Computed values

With HSEsol, we obtain for neutral hydrogen at an interstitial site in InPdCa2 (P4/mmm) (32-atom cell) a density of states within about 0.4 eV of the Fermi level of 0.420 states/eV per atom.
Calculations on the (001) surface of NiPt (I41/amd) (7.6 Å film) with MEAM (force field) yield a surface energy of 2.14 J/m².
With DFT-r2SCAN, we obtain for an In3Pd2Sc3(10-10) slab (P-62m) (12.8 Å film) a surface energy of 1.53 J/m².
With rVV10, we obtain for Sn4Al2Cu3Ag6 (C2/m) (remark: doubtful: the cell and its end members may not have kept one structure) an energy of mixing from Ag2CuSn2 and Ag2CuAl2 in the I4/mmm structure of 34.67 meV/atom.
With DFT-HSE06, we obtain for Zn substituting for Au in BaAuCu (P-6m2) (1 in 8) a substitution energy of 0.99 eV.
Calculations on an arsenic substitutional on selenium (site 3 of 4) in Ga7InSe4S4 (Pm) (1 in 8) with HSE06+D3(BJ) (remark: doubtful: it includes the strain energy of another functional's geometry) yield a substitution energy of 1.89 eV.
Calculations on HfTi3Pt6Ni6 (Fmm2) with BEEF-vdW (remark: doubtful: it includes the strain energy of another functional's geometry) yield an energy of mixing from Ti2Pt3Ni3 and Hf2Pt3Ni3 in the Pmmm structure of 5.878 meV/atom.
Calculations on a Co3RhRu2(11-20) slab (P3m1) (3.9 Å film) with DFT-PBEsol yield a density of states within about 0.2 eV of the Fermi level of 1.291 states/eV per atom, a spin polarisation near the Fermi level of -20.06 % and a largest spin moment on one atom of 1.938 μB.
With HISS, we obtain for a Ni2PdCo(11-20) slab (P3m1) (7.7 Å film) (remark: doubtful: the cells may be in different spin or electronic states, so their differences needn't come from the stated change) a magnetic moment of 1.02 μB per atom.
With DFT-PBEsol, we obtain for a chlorine substitutional on sulfur (3-fold site) in Zn2PbCs2S4 (C2/m) (1 in 12) a substitution energy of 0.63 eV.
Calculations on a sheet of In3Ga3S2Te4 (Cm) (1 layer) with rVV10 yield a formation energy of -0.29 eV per atom.
With DFT-PBEsol, we obtain for Ru6TaTi (P4/mmm) a density of states within about 0.4 eV of the Fermi level of 1.145 states/eV per atom.
As measured, ZrGeO4 (I41/a) has a volume of 10.41 Å³/atom (diffraction). Calculations on ZrGeO4 (P21/c) with DFT-PBEsol yield a volume of 11.0 Å³ per atom.
Calculations on a neutral gallium-on-antimony antisite (site 3 of 8) in ordered Ga0.125Al0.875Sb (Cm) (32-atom cell, from the pure elements) with r²SCAN+D3(BJ) (remark: doubtful) yield a formation energy of 2.08 eV.
With DFT-HSE06, we obtain for a neutral zinc-on-gallium antisite in Ga2ZnY (P4/mmm) (32-atom cell) a density of states within about 0.4 eV of the Fermi level of 0.296 states/eV per atom.
Calculations on a neutral Pd vacancy in Y5Rh2Pd (Fmmm) (32-atom cell) with DFT-r2SCAN yield a density of states within about 0.4 eV of the Fermi level of 0.829 states/eV per atom.
With DFT-r2SCAN, we obtain for a cobalt substitutional on rhodium in RhNbSi (Pnma) (1 in 8) a density of states within about 0.4 eV of the Fermi level of 0.389 states/eV per atom.
When Li2O (Fm-3m) is measured, the band gap is 8.0 eV (single crystal). Calculations on Li2O (Fm-3m) with DFT-HSE06 yield a computed band gap of 6.66 eV.
With DFT-r2SCAN, we obtain for Al4CuAg2Ir (P3m1) a formation energy of -0.29 eV per atom.
With DFT-r2SCAN, we obtain for an AlMo4Nb2Ti(10-10) slab (R-3m) (5.2 Å film) a density of states within about 0.2 eV of the Fermi level of 1.024 states/eV per atom.
Calculations on a neutral mercury-on-cadmium antisite (site 1 of 2) in ordered Cd0.75Hg0.25Se (Pmc21) (32-atom cell, from the pure elements) with DFT-HSE06 yield a formation energy of 0.92 eV.
With mBEEF, we obtain for a HfNbCSn(11-20) slab (P63mc) (8.1 Å film) a work function of 3.85 eV.
With DFT-HSE06, we obtain for F substituting for O in La5B2N4O2 (P-1) (1 in 4) a density of states within about 0.4 eV of the Fermi level of 0.195 states/eV per atom.
Calculations on an aluminum substitutional on germanium in stannite-type copper zinc germanium selenide (1 in 4) with DFT-r2SCAN yield a lattice constant a of 5.566 Å, a lattice constant c of 11.21 Å, a mean distance from the doped site to its 4 nearest neighbours of 2.399 Å and a change in volume per atom of -0.256 %.